Computed values

Calculations on InNb2O8Sc [No. 3] with DFT-PBEsol yield a V/N of 11.8 Å3/atom.
As measured, Cs2LiYCl6 (Fm-3m) has a volume of 28.82 Å³/atom (diffraction). With vdW-DF-C09, we obtain for elpasolite CLYC [No. 225] a V/N of 27.6 Å3/atom.